Calculated properties

compound  space group  system  observed  method  remark  result
SrMgTi2O6  Fm-3m  -  -  rigid-ion Morse (force field)  -  bulk modulus 171 GPa
BGa₂N₂P  Imm2, no. 44  +1% uniaxial strain parallel to [001]  -  r2SCAN meta-GGA  without LO-TO splitting  highest zone-center phonon frequency 809 cm-1
O₂PdRu  R3̄m, no. 166  -  -  HSE06 hybrid DFT  doubtful: the cell is unstable against strain in DFT  elastic constant C11 -163.8 GPa; elastic constant C12 523.8 GPa; elastic constant C13 181.8 GPa; elastic constant C33 622.9 GPa; elastic constant C44 61.08 GPa
AgBr₃ILi₃  Cm, no. 8  -  -  r2SCAN meta-GGA  without LO-TO splitting  highest zone-center phonon frequency 337 cm-1
Hf2MoPt  P4/mmm  -  -  GGA-PBEsol  without LO-TO splitting  highest zone-center phonon frequency 198 cm-1
AsB₂P  Pmc2₁, no. 26  -  -  r²SCANh  doubtful: it includes the strain energy of another functional's geometry  energy of mixing from BP and BAs in the P63mc structure 8.391 meV/atom
cristobalite-type NOP  I2₁2₁2₁, no. 24  -  -  PET-OMat-S (machine-learned potential)  -  volume 13.0 Å³/atom
Br₂Cl₂Cs₂Sn  I4/mmm, no. 139  -  -  GGA-PBEsol  -  computed smallest direct gap 1.321 eV
BeCd₃Te₄  P4̄3m, no. 215  -  -  r2SCAN meta-GGA  -  lattice constant a 6.328 Å; density 5.613 g/cm³; mean distance to the nearest neighbour 2.622 Å; mean distance from Cd to its 4 nearest neighbours 2.831 Å
B₄CaSc  P6/mmm, no. 191  -  -  revTPSS  -  formation energy -0.53 eV/atom
K3NbO4  Imm2  -  -  DFT-LDA  -  hole mass (harmonic mean over directions) 2.898 m_e
HgNb₃  Pm3̄n, no. 223  -  -  WC  -  density of states within about 0.2 eV of the Fermi level 1.555 states/eV per atom
ordered TlI₀.₅Cl₀.₅  Amm2, no. 38  (001)-plane biaxial strain: -1%  -  rVV10  -  lattice constant a 4.990 Å; lattice constant b 4.494 Å; lattice constant c 12.58 Å; density 6.724 g/cm³; mean distance to the nearest neighbour 3.169 Å; shortest distance from Tl to its first shell of neighbours 3.042 Å
LiTa3O8  C2/c  -  volume 11.41 Å³/atom (diffraction)  GGA-PBEsol  -  volume 11.4 Å³/atom
C₂RhY  Amm2, no. 38  +1% uniaxial strain parallel to [010]  -  GGA-PBEsol  -  volume 13.0 Å³/atom
Zn3S2Te  I-4m2  +3.6% biaxial strain in the (001) plane  -  rMGGAC  -  computed band gap 2.31 eV
Au6Bi3Te2Se  Cm  -  -  HSE06 hybrid DFT  doubtful: it includes the strain energy of another functional's geometry  formation energy 0.00 eV/atom
Al₂MoNi  P4/mmm, no. 123  -  -  HSE06 hybrid DFT  doubtful: differences from other cells or methods may come from unequal k-meshes, smearings or other settings  shear modulus (Hill average) 98.36 GPa; Young's modulus (Hill average) 249.5 GPa; elastic constant C11 276.9 GPa; elastic constant C12 139.1 GPa; elastic constant C13 120.6 GPa; elastic constant C33 299.5 GPa
AlCu  Pm3̄m, no. 221  (001) biaxial strain, ε∥ = +2.4%, ε⊥ = 0  -  PET-OMat-S (machine-learned potential)  -  lowest optical phonon at the zone centre (negative if imaginary) 217.7 cm⁻¹
ordered Sc₂GeBr₁.₅Cl₀.₅  Cm, no. 8  -  -  HSE06+D3(BJ)  doubtful  computed band gap 0.22 eV
BaGe₂O₅  P1̄, no. 2  -  -  r2SCAN meta-GGA  -  mean electron effective mass 0.34 m_e
AsScTe  P4/nmm, no. 129  -  -  AM05  -  volume 21.4 Å³/atom
ZrMo2Se8  P-3m1  -  -  optB88-vdW  without LO-TO splitting  highest zone-center phonon frequency 360 cm-1
ordered Cd₀.₃₇₅Hg₀.₂₅Zn₀.₃₇₅S  P3m1, no. 156  (0001)-plane biaxial strain: -3%  -  GGA-PBEsol  without LO-TO splitting  highest zone-center phonon frequency 347 cm-1
Ca₂CuGaRh  Imm2, no. 44  at 2 gigapascals  -  HSE06 hybrid DFT  -  volume 20.4 Å³/atom
AgAlTe₂  R3̄m, no. 166  -  -  r2SCAN meta-GGA  -  density of states within about 0.2 eV of the Fermi level 0.281 states/eV per atom; mean Fermi velocity 4.647 10⁵ m/s; Drude plasma energy (mean over directions) 2.383 eV; Drude plasma energy (in the basal plane) 2.247 eV; Drude plasma energy (along c) 2.633 eV; resistivity times mean free path, ρλ (mean over directions) 44.84 10⁻¹⁶ Ω m²
IK₂O₆Y  Fm3̄m, no. 225  -  -  r2SCAN meta-GGA  -  lowest optical phonon at the zone centre (negative if imaginary) 107.0 cm⁻¹
PdWP2  P63/mmc  -  -  PET-OMat-S (machine-learned potential)  -  bulk modulus 166 GPa
N₄TiY₃  Pm, no. 6  -  -  HSE06 hybrid DFT  without LO-TO splitting  highest zone-center phonon frequency 588 cm-1
ordered In₀.₆Al₀.₄As  I4̄m2, no. 119  -  -  PET-OMAD-S (machine-learned potential)  -  shear modulus (Hill average) 28.54 GPa; Young's modulus (Hill average) 73.63 GPa; elastic constant C11 103.5 GPa; elastic constant C12 26.98 GPa; elastic constant C13 46.14 GPa; elastic constant C33 81.00 GPa
AsCaN₄P  Cc, no. 9  -  -  DFT-LDA  doubtful: it includes the strain energy of another functional's geometry  formation energy -0.66 eV/atom
Hg2SnSiP4  I-4  -  -  r2SCAN meta-GGA  without LO-TO splitting  highest zone-center phonon frequency 450 cm-1